DFT (r2SCAN) predicts that a tetragonal CuAg9(101) slab (#83) (13.5-Å-thick slab) has a mean distance to the nearest neighbour of 2.787 Å, a distance between the film's outermost nuclei of 12.77 Å and a shortest distance between two atoms of 2.710 Å.
r²SCAN+SOC predicts that a trigonal NbTiHfN3(11-20) slab (#156) (9.3-Å-thick slab) has a calculated band gap of 0.0 eV.
MS-PBEl predicts that tetragonal VB (#141) has a density of states within about 0.2 eV of the Fermi level of 0.324 states/eV per atom.
DFT-PBEsol gives a tetragonal ZnIr5W4(101) slab (#123) (11.0-Å-thick slab) a surface energy of 3.5 J/m2.
r²SCAN+D3(BJ) gives a sheet of ZrMoS2Te2 (Cm) (2 layers) a density of states within about 0.2 eV of the Fermi level of 0.681 states/eV per atom.
DFT (r2SCAN) gives mercury-site aluminum (Al_Hg) (site 3 of 3) in trigonal ordered Mg0.125Cd0.5Hg0.375S (#156) (1 out of 9) (remark: doubtful) a net spin moment of the cell of 0.333 μB and a largest spin moment on one atom of 0.027 μB.
r²SCAN-L gives monoclinic NbTi2CrN4 (#10) a density of states within about 0.4 eV of the Fermi level of 0.518 states/eV per atom, a spin polarisation near the Fermi level of 10.59 % and a largest spin moment on one atom of 2.321 μB.
hybrid DFT (HSE06) predicts that cubic perovskite MoBaO3 (#221) has a density of states within about 0.4 eV of the Fermi level of 0.292 states/eV per atom.
hybrid DFT (HSE06) predicts that a neutral Rh vacancy (next to 4 Ga and 4 Sc) in ScRh4Ga3 (Pmmm) (32-atom cell) has a density of states within about 0.4 eV of the Fermi level of 0.270 states/eV per atom.
DFT (r2SCAN) predicts that a (001) film of TaNb11 (about 15 Å thick, with W for the outermost Nb) has a density of states within about 0.2 eV of the Fermi level of 1.346 states/eV per atom.
sX-LDA predicts that a rhombohedral CdCN2(11-20) slab (#166) (12.3-Å-thick slab) has a calculated band gap of 2.9 eV.
r²SCAN+SOC predicts that carbon-site germanium (Ge_C) in trigonal Si11C (#156) (1 out of 4) has a density of states within about 0.4 eV of the Fermi level of 0.070 states/eV per atom.
B1WC predicts that sulfur-site vanadium in rhombohedral GaS (#166) (12.5% V-doped) (remark: doubtful: the moment doesn't fit the electron count, so bands are partly filled on this k-mesh) has a calculated widest gap near the Fermi level of 0.249 eV, a calculated gap between filled and empty levels of 0.000 eV, a net spin moment of the cell of 3.5 μB and a largest spin moment on one atom of 2.699 μB. In experiments on GaS (3-layer polytype, R-3m), the band gap is 2.55 eV (film, room-temperature photoluminescence).
hybrid DFT (HSE06) gives a neutral native sulfur interstitial (S_i) in rhombohedral HgCd6S4Se3 (#160) (42-atom supercell, referenced to the pure elements) (remark: doubtful: it includes the strain energy of another functional's geometry) a formation energy of 1.5 eV.
r²SCAN+D3(BJ)-ATM gives a trigonal ordered Mg0.5Cd0.25Zn0.25Se(11-20) slab (#156) (10.4-Å-thick slab) an electron affinity of 3.6 eV.
r²SCAN+SOC predicts that a neutral He interstitial in Ti6NbBi (Amm2) (32-atom cell) has a density of states within about 0.4 eV of the Fermi level of 1.089 states/eV per atom.
DFT-PBEsol gives sulfur-site antimony (Sb_S) (next to 5 Pb and 1 Sr) in orthorhombic Pb3SrS4 (#65) (1 out of 16) (remark: doubtful) a net spin moment of the cell of 0.393 μB and a largest spin moment on one atom of 0.112 μB.
DFT (r2SCAN) predicts that a monoclinic CrTiHf2C4(010) slab (#12) (4.7-Å-thick slab) has a magnetic moment of 0.1 μB/atom.
rev-vdW-DF2 predicts that I substituting for Br in RbKPdBr4 (Pmmm) (1 in 16) (remark: doubtful: it includes the strain energy of another functional's geometry) has a substitution energy of 0.4 eV.
DFT (LDA) predicts that monoclinic CuGeO3 (#12) (remark: not the ground state; doubtful) has a hole mass (harmonic mean over directions) of 2.074 m_e.
HISS gives FeCo2B (Pnma) (remark: doubtful: the cells may be in different spin or electronic states, so their differences needn't come from the stated change) a largest spin moment on one atom of 3.066 μB.
DFT-PBEsol gives a trigonal Ni2PtCoSi5(11-20) slab (#156) (3.7-Å-thick slab) a surface energy of 1.6 J/m2.
BEEF-vdW predicts that orthorhombic Mn (#63) has a density of states within about 0.2 eV of the Fermi level of 1.275 states/eV per atom.
hybrid DFT (HSE06) gives a neutral P-on-V antisite in CrVO4-type PVO4 (Cmcm) (36-atom cell, from the pure elements) (remark: not the ground state; doubtful: it includes the strain energy of another functional's geometry) a formation energy of 6.5 eV.